Computed values

Compound & Symmetry & Theory & Volume [Å³ per atom] & measured \\
\hline
monoclinic Tl2CeCu2S4 & C2/m, No. 12 & r2SCANh & 22.9 & - \\
NaY$_{2}$RuO$_{6}$ & P2$_{1}$/c, monoclinic & DFT (r2SCAN) & 12.1 & - \\
Mg$_{3}$WO$_{6}$ & R$\bar{3}$, rhombohedral & r2SCAN+rVV10 & 10.8 & - \\
Sr$_{3}$Ga$_{2}$O$_{6}$ & I4/mmm, tetragonal & DFT (r2SCAN) & 13.6 & - \\
SrNi$_{4}$Sn$_{2}$ & I4/mcm, tetragonal & r2SCAN+rVV10 & 16.7 & - \\
Bi$_{2}$(SO$_{4}$)$_{3}$ (bismuth sulfate) & C2/c, monoclinic & DFT (r2SCAN) & 14.3 & - \\
LiV$_{4}$OF$_{11}$ & P1, triclinic & r2SCAN+U & 11.9 & - \\
Rb$_{2}$AuCd & R3m, rhombohedral & vdW-DF3-opt2 & 44.8 & - \\
Ca$_{5}$Ge$_{3}$O$_{11}$ & P$\bar{1}$, triclinic & r2SCANh & 13.6 & volume = 13.60 Å³/atom (diffraction) \\
TiS$_{5}$ & Cmcm, orthorhombic & r2SCAN+D4 & 20.4 & - \\
GdMn$_{3}$V$_{4}$O$_{12}$ & Im$\bar{3}$, cubic & DFT (r2SCAN) & 10.2 & - \\
hexagonal barium zirconium selenide & - & r2SCAN+rVV10 & 28.4 & - \\